With GGA-PBEsol, we obtain for orthorhombic Mo6 Nb1 [#69] a theoretical band gap of 0.00 eV.
Calculations on LiLa2RuO6 [C2/m] with r²SCAN (remark: doubtful) yield a mean electron effective mass of 1.22 m_e.
Calculations on TiGaF6 [R-3] with SevenNet-0 (machine-learned potential) yield an elastic constant C44 of 34.82 GPa, a Poisson's ratio (Hill average) of 0.002, a longitudinal speed of sound in a polycrystal of 3.987 km/s, a transverse speed of sound in a polycrystal of 2.817 km/s and an elastic Debye temperature of 374.9 K.
Calculations on CaLaGa4 [F-43m] with r²SCAN yield a density of states within about 0.2 eV of the Fermi level of 0.533 states/eV per atom.
Calculations on monoclinic Co2 Fe5 [#12] (+3% uniaxial strain along [010]) with mBEEF yield a net magnetic moment of 2.41 μB/atom.
Calculations on monoclinic Ag1 F6 S16 Sb1 [#15] with HSE06+D3(BJ) yield a theoretical smallest direct gap of 3.807 eV.
Calculations on tetragonal Co1 Ir9 Ru2 [#123] (+2.4% biaxial strain in the (001) plane) with PET-OMat-S (machine-learned potential) yield an energy relative to the unstrained cell of 25.75 meV/atom and a mean in-plane stress, positive in tension of 11.72 GPa.
With TASK, we obtain for tetragonal Mo2 Ni2 W1 [#107] (-1.6% uniaxial strain along [001]) a density of states within about 0.2 eV of the Fermi level of 0.297 states/eV per atom.
With r²SCAN, we obtain for monoclinic Cr1 Mo5 N6 [#12] a mean distance from the Mo site to its 6 nearest neighbours of 2.188 Å.
Measurements on Sn (I41/amd) find a volume of 27.05 Å³/atom (diffraction). With GGA-PBEsol, we obtain for Sn [R-3m] a volume of 26.4 Å³/atom.
With r²SCAN+D3(BJ), we obtain for tetragonal Ba1 In2 O4 [#139] (on the lattice of SrIn2O4) a mean distance to the nearest neighbour of 2.098 Å and a mean distance from the Ba site to its 8 nearest neighbours of 2.668 Å.
With GGA-PBEsol, we obtain for hexagonal Co6 Mo1 Ti1 [#187] a density of states within about 0.2 eV of the Fermi level of 0.919 states/eV per atom.
Calculations on tetragonal In3 Na1 P2 Te2 [#115] with HSE yield a theoretical band gap of 1.26 eV.
When TiPt (Pm-3m) is measured, the volume is 16.26 Å³/atom (diffraction). With r²SCAN, we obtain for B2 TiPt [Pm-3m] a volume of 15.8 Å³/atom.
Calculations on orthorhombic Al5 Cu1 Fe1 La1 [#44] with BLYP yield a density of states within about 0.2 eV of the Fermi level of 0.500 states/eV per atom.
Experiment gives HgO (P3221) a density of 11.14 g/cm³ (trigonal). With rev-vdW-DF2, we obtain for HgO [P3221] a density of 10.81 g/cm³.
With GGA-PBEsol, we obtain for tetragonal Al3 Cu2 Pd1 [#123] a formation energy of -0.44 eV/atom.
With DD-r²SCANH, we obtain for tetragonal Br1 Cl5 Cs2 K1 Mo1 [#107] a theoretical band gap of 5.76 eV.
Calculations on tetragonal Cr2 Ga1 Ru3 [#123] with SevenNet-0 (machine-learned potential) yield a formation energy of -0.13 eV/atom.
In experiments on unstrained Br4 Na2 Zn1 (Pnma), the volume is 29.81 Å³/atom (diffraction). Calculations on orthorhombic Br4 Na2 Zn1 [#65] (+2% biaxial strain in the (001) plane) with GGA-PBEsol yield a volume of 28.6 Å³/atom.
Calculations on monoclinic Hf1 Se3 Te1 V1 [#6] with HSE yield a net magnetic moment of 0.24 μB/atom.
With GGA-PBEsol, we obtain for NbWAl10 [P312] (remark: without LO-TO splitting) a highest zone-center phonon frequency of 392 cm-1.
Calculations on LiRa2ReO6 [Fm-3m] with GGA-PBEsol yield a shear modulus (Hill average) of 42.71 GPa, a Young's modulus (Hill average) of 110.8 GPa, an elastic constant C11 of 122.6 GPa, an elastic constant C12 of 75.02 GPa and an elastic constant C44 of 63.15 GPa.
With SevenNet-l3i5 (machine-learned potential), we obtain for Ti4AuTl3 [P4/mmm] (remark: doubtful: it relaxed to a cell whose proportions differ from the given one's by over 8%) a volume of 19.6 Å³/atom.
Calculations on trigonal Al1 Ga2 N2 Sb1 [#156] with HSE yield a theoretical band gap of 0.00 eV.
With rev-vdW-DF2, we obtain for Pd4Cu2InGa [I4/mmm] a density of states within about 0.2 eV of the Fermi level of 0.211 states/eV per atom.
When unstrained MnB (Pnma) is measured, the volume is 8.59 Å³/atom (300 K, diffraction). Calculations on CrB-type manganese monoboride (+1.6% biaxial strain in the (010) plane) with PET-OMat-S (machine-learned potential) yield a volume of 8.5 Å³/atom.
With GGA-PBEsol, we obtain for YScO3 [Pnma] (-2% uniaxial strain along [001]) a volume of 12.0 Å³/atom.
When VO2 (P42/mnm) is measured, the volume is 9.77 Å³/atom (diffraction). With GGA-PBEsol, we obtain for rutile vanadium dioxide [#136] a volume of 9.6 Å³/atom.
With r²SCAN, we obtain for tetragonal Mo1 Si2 Zr2 [#127] a lattice constant a of 6.714 Å, a lattice constant c of 3.799 Å, a density of 6.489 g/cm³, a mean distance to the nearest neighbour of 2.564 Å, a shortest distance from Si to its first shell of neighbours of 2.417 Å and a longest distance from Si to its first shell of neighbours of 2.798 Å.
With B3PW91, we obtain for hexagonal Hg3 S2 Se1 [#186] (at 2 GPa) a theoretical band gap of 0.29 eV.
Calculations on monoclinic Br2 Cd1 I4 In1 Rb1 [#5] (+0.75% biaxial strain in the (001) plane) with GGA-PBEsol yield an energy relative to the unstrained cell of 0.301 meV/atom and a mean in-plane stress, positive in tension of 0.175 GPa.